DFT results

Crystal & Symmetry & System & Theory & Remark & Highest Γ-point phonon frequency [cm^-1] & experimental value \\
\hline
CsKScBiSe4 & P2/m & - & r²SCAN+D3(BJ) & without LO-TO splitting & 237 & - \\
NaS & R3m & - & DFT-PBEsol & without LO-TO splitting & 436 & NaS (P63/mmc): highest zone-centre phonon 450 cm⁻¹ (powder, Raman) \\
InAuZr4N2 & P-6m2, no. 187 & - & DFT-PBEsol & without LO-TO splitting & 515 & - \\
wurtzite beryllium sulfide & - & +0.75% biaxial strain in the (11-20) plane & DFT-r2SCAN & without LO-TO splitting & 596 & - \\